With HSE06 with spin-orbit coupling where it matters, averaged at 300 K, over all directions, we obtain for ordered AlSb₀.₁₂₅As₀.₈₇₅ in F4̄3m an average effective mass of holes with the HSE06 hybrid functional of 0.50 mₑ.

With r²SCAN+rVV10, we obtain for PbCuF₆ (lead copper fluoride) in P1̄ a K0 of 37 GPa.

Calculations on Tl₂Cu₂SnS₄ (thallium copper tin sulfide) in Fmm2 with r²SCAN+rVV10 yield a cell volume per atom of 22.0 Å³/atom. When Tl2Cu2SnS4 (Ibam) is measured, the volume is 22.58 Å³/atom (175 K, diffraction).

With HSE06 (on a learned potential's structures, which DFT didn't relax again where its forces were small, with any size correction from that potential's own relaxations, and in HSE06's lattice), we obtain for Ca2Sb2O7 in Imma a HSE06 migration barrier of interstitial Cu along the lowest-energy path of 0.865 eV.

Calculations on CdInGeAs3 in Cm with r²SCAN+rVV10 yield a K0 of 61 GPa.

With r²SCAN+U+rVV10, we obtain for W₃O₈ (tungsten oxide) in Pbam a highest magnetic moment on any atom of 0.60 μB, a μ_0M_s of 0.00 T, a magnitude of the spin polarization at the Fermi level of 0.00 % and an E(lowest non-FM order) − E(FM) of -48 meV per magnetic atom.

With r2SCAN, we obtain for Ta8B11 in Imm2 a shear modulus μ of 229 GPa and an elastic modulus of 549 GPa.

Calculations on GeSiSe₃ in C2/m with HSE06 yield a calculated band gap of 1.63 eV.

With LDA, we obtain for Sc₃Ag₄Al₄ intermetallic in Immm a cell volume per atom of 17.3 Å³/atom.

Calculations on ZrO₂ (zirconium oxide) in P3̄1m (NM calculation) with r²SCAN+U+rVV10 yield a density of 5.43 g/cm3. In experiments on ZrO2 (monoclinic, P21/c), the density is 5.83 g/cm³ (theoretical density).

Calculations on Pd₇Ag₆ intermetallic in R3̄m with r2SCAN yield a total magnetic moment per atom of 0.00 μB/atom.

With r²SCAN+rVV10, we obtain for the (0001) surface of Co₂AsTe₂ in P6₃/mmc (NM calculation) a surface energy σ of 0.23 J/m².